First-principles data

formula, space group, case, method, remark, result, experiment
β-NbPt3, -, -, RPBE, -, formation energy -0.66 eV per atom, -
full-Heusler Co2FeGa, -, -, OFR2, -, a-axis lattice constant 5.644 Å, a = 5.737 Å
cubic silicon hexaboride, -, -, LAK, -, a-axis lattice constant 4.148 Å, a = 4.13 Å (diffraction)
rhombohedral TiF3, R-3c, -, vdW-DF2, -, a-axis lattice constant 5.637 Å; unit cell dimension c 13.812 Å, "a = 5.426, c = 13.634 Å (VF3 type)"
manganese bismuth telluride, R-3m, -, PBE, -, calculated bandgap 0.67 eV, "band gap = 0.17 eV (single crystal, 30 K, infrared interband onset)"
fcc calcium metal, -, -, revTPSS, -, net magnetic moment μ 0.00 Bohr magnetons per atom, -
1:2 ordered perovskite barium magnesium tantalum oxide, -, single point on the r2SCAN geometry, LAK, -, calculated direct band gap 4.31 eV, -
Cs2KMnF6, Fm-3m, -, HSEsol, "in the listed cell's axes, as a mean over any domains of the calculated I4/mmm structure", elastic constant C11 73.4 GPa; elastic constant C12 21.2 GPa; elastic constant C13 21.2 GPa; elastic constant C33 73.4 GPa; elastic constant C44 15.0 GPa; elastic constant C66 15.0 GPa, -
osmium tetraoxide, C2/c, -, optB86b-vdW, -, a-axis lattice constant 9.375 Å; b lattice parameter 4.453 Å; unit cell dimension c 8.541 Å; unit-cell angle β 116.58 °, -
barite (barium sulphate), -, -, LAK, -, elastic constant C33 117 GPa; elastic constant C44 5.2 GPa; elastic constant C66 27.8 GPa, -
chromium sesquioxide, R-3c, -, PBE+U, -, G (polycrystalline average) 109 GPa; polycrystalline Young's modulus E 277 GPa; isotropic Poisson's ratio 0.275; elastic constant C11 332 GPa; elastic constant C12 135 GPa; elastic constant C13 150 GPa, "shear modulus = 123.2 GPa (eskolaite, single crystal, 298 K, isotropic average), Young's modulus = 314 GPa (experimental value quoted through Pina et al.), Poisson's ratio = 0.276 (α-Al2O3 type (trigonal), single crystal, 293 K, Hill average, ultrasonic pulse), C11 = 374 GPa (single crystal), C12 = 148 GPa (single crystal), C13 = 175 GPa (single crystal)"
La2Ti2O7, P21, -, HSE06, -, clamped-ion dielectric permittivity ε(∞) 4.71, -
wurtzite-stannite Cu2CdSiS4, -, -, revPBE, -, formation energy -0.47 eV per atom, -
dibarium titanate, P2_1/c, -, r²SCAN, -, a-axis lattice constant 6.173 Å; b lattice parameter 7.719 Å; unit cell dimension c 11.914 Å; unit-cell angle β 117.42 °, -
MnNi, P4/mmm, -, rVV10, -, μ_spin(Mn) 2.94 Bohr magnetons; μ_spin(Ni) 0.00 Bohr magnetons, "MnNi (tetragonal, P4/mmm): ordered moment = 4 μB (for Mn, 0 K)"
Y5Sn3, P63/mcm, -, r²SCAN, -, volume 28.6 Å³ per atom, volume = 28.03 Å³/atom (diffraction)